Simulation summary

Within r2SCAN+SOC, the (110) surface of DyS [Fm-3m] (3.9 Å film) (remark: not the ground state; doubtful) is found to have a work function Φ of 2.3 eV.

Within hybrid DFT (HSE06), the (110) surface of Ba2V2O7 (barium pyrovanadate) [C2/m] (film 6.2 angstroms in thickness) is found to have an electron affinity of 1.5 eV.

Experimentally, FeCo (phase not stated) has a band gap of 0 eV (metallic, no gap). Within DFT (r2SCAN), FeCo [Pmma] is found to have a computed energy band gap of 0.0 eV.

In the lab, IrPb (P63/mmc) shows a volume of 19.21 Å³/atom (diffraction). IrPb [Cmcm] was studied in DFT (r2SCAN), where its volume equals 21 A^3/atom.

Within DFT (r2SCAN), Pb substituting for Ba in BaOsF6 [R-3m] (1 in 4) is found to have a lattice parameter a of 7.489 Å, a c of 7.169 Å, an average distance from the dopant site to its 12 nearest neighbors of 2.771 Å and a ΔV_atom/V_atom of -1.801 %.

The (110) surface of Ir4Rh [I4/m] (film 12.8 angstroms in thickness) was studied in PET-OMAD-S (machine-learned potential), where its surface energy γ equals 3.4 J/m².

The (110) surface of WAl [P4/nmm] (film 11.5 angstroms in thickness) was studied in DFT (r2SCAN), where its surface energy γ equals 2.1 J/m².

MgLaZn2In [I-4m2] was studied in rev-vdW-DF2, where its computed energy band gap equals 0.0 eV.

The (100) surface of Mg2CdZnO4 [I-42m] (film 4.7 angstroms in thickness) was studied in MACE-MPA-0 (machine-learned potential), where its surface energy γ equals 2.0 J/m².

Within MS1, a free-standing 2D crystal of Hf4SnS10 [C2/m] (2 ML) is found to have an IP of 6.7 eV.

Within hybrid DFT (HSE06), a neutral tantalum-on-ruthenium antisite in TaRu3B [Pm-3m] (35-site supercell, all Δμ = 0 relative to the elemental phases) (remark: doubtful: it includes the strain energy of another functional's geometry) is found to have a formation energy E_f of 1.7 eV.

Within DFT (r2SCAN), the (10-11) surface of Co2AgSn4 [R-3m] (film 7.1 angstroms in thickness) is found to have a surface energy γ of 0.9 J/m².

Within DFT (PBEsol), the (001) surface of Sc3GeS2 [Immm] (film 22.3 angstroms in thickness) is found to have a DOS within ~0.2 eV of E_F of 0.348 states/eV per atom.

Within DFT (PBEsol), antimony on the tellurium site in Ra2TeF2 [I4/mmm] (1/5 substitution) is found to have a computed largest eigenvalue gap in the neighborhood of the Fermi level of 1.899 eV.

Sulfur on the phosphorus site (site 1 of 3) in In8P3Sb5 [P4mm] (1/6 substitution) was studied in mBEEF, where its DOS within ~0.4 eV of E_F equals 0.373 states/eV per atom.

Gold on the copper site (site 1 of 3) in Mg2YCu9 [R-3m] (11.1% Au substitution) was studied in DFT (r2SCAN), where its lattice parameter a equals 4.969 Å, its c equals 25.01 Å, its average distance from the dopant site to its 6 nearest neighbors equals 2.594 Å and its ΔV_atom/V_atom equals 4.261 %.

Cd substituting for Zn in AgZn4In [F-43m] (1 in 16) was studied in DFT (r2SCAN) (remark: doubtful), where its substitution energy E_sub equals 0.0 eV.

Experimentally, SnSe (Pnma) has a density of 6.18 g/cm³ (theoretical (fully dense) density). SnSe (tin selenide) [P21/m] was studied in rev-vdW-DF2, where its lattice parameter a equals 4.267 Å, its cell parameter along the b axis equals 4.267 Å, its c equals 6.246 Å, its crystal density equals 6.139 g/cc, its average nearest-neighbor distance ⟨d_NN⟩ equals 2.737 Å and its Se–neighbour distance averaged over the 5 closest atoms equals 2.967 Å.

Calcium on the yttrium site in pyrochlore Y2Mo2O7 (1/8 substitution) was studied in hybrid DFT (HSE06), where its substitution energy E_sub equals 1.1 eV.

Within rVV10, tantalum on the zirconium site in Hf3ZrS7Te [P3m1] (1/4 substitution) is found to have a DOS within ~0.4 eV of E_F of 0.243 states/eV per atom.

Within hybrid DFT (HSE06), RuC4O4 (ruthenium tetracarbonyl) [Ibam] is found to have a computed largest eigenvalue gap in the neighborhood of the Fermi level of 3.109 eV and a computed electronic gap between occupied and empty levels of 3.109 eV.

Within DFT (r2SCAN), RhAsP [P21] is found to have a m_e* of 1.58 mₑ.

The (100) surface of Hf3Al2 [P42/mnm] (film 11.2 angstroms in thickness) was studied in HISS, where its work function Φ equals 3.9 eV.

CrSeBr (chromium selenide bromide) [P3m1] was studied in rVV10 (remark: doubtful), where its m_e* equals 0.62 mₑ.

Within r2SCAN+D3(BJ), H substituting for O (6-fold site) in tetragonal SrTiO3 [I4/mcm] (1 in 24) (remark: doubtful: it includes the strain energy of another functional's geometry) is found to have a substitution energy E_sub of 4.4 eV.

Within DFT (r2SCAN), HfTi4N [P-1] is found to have a DOS within ~0.4 eV of E_F of 0.828 states/eV per atom.

A film with its surfaces parallel to the (110) planes of CaSnO3 (calcium stannate) (around 12 Å in thickness, indices relative to the ordered structure's axes) was studied in PBEsol+D3(BJ), where its IP equals 5.4 eV.

Measurements on undoped LuVO4 (I41/amd) find a band gap of 3.76 eV (optical absorption). Within DFT (r2SCAN), Ag substituting for V in scheelite-type LuVO4 [I41/a] (1 in 4) is found to have a computed largest eigenvalue gap in the neighborhood of the Fermi level of 1.124 eV and a computed electronic gap between occupied and empty levels of 0.633 eV.

The neutral hafnium vacancy (site 1 of 2) in Hf2TaNb3N6 [P3m1] (periodic cell with 48 atoms) was studied in DFT (r2SCAN), where its mean radial shift ⟨Δr⟩ of the defect's first neighbours (negative if inward) equals 0.058 Å and its largest host-atom relaxation distance equals 0.069 Å.

Within DFT (PBEsol), Ta2V3Mo [R-3m] is found to have a v_L (polycrystal) of 5.463 km s⁻¹, a polycrystalline transverse sound velocity of 2.698 km s⁻¹ and a θ_D from elastic constants of 364.7 K.

Within DFT (r2SCAN), a neutral ruthenium-on-palladium antisite in ZrRuPdGa [I-4m2] (periodic cell with 32 atoms) is found to have a mean radial shift ⟨Δr⟩ of the defect's first neighbours (negative if inward) of -0.015 Å and a largest host-atom relaxation distance of 0.101 Å.

As measured, CoPt (CuAuI type, P4/mmm) has an ordered moment of 1.6 μB (for Co, atomically ordered). CoPt [R3m] was studied in DFT (PBEsol), where its DOS within ~0.2 eV of E_F equals 1.119 states/eV per atom, its degree of spin polarisation around E_F equals -46.67 % and its largest on-site spin moment equals 1.931 Bohr magnetons.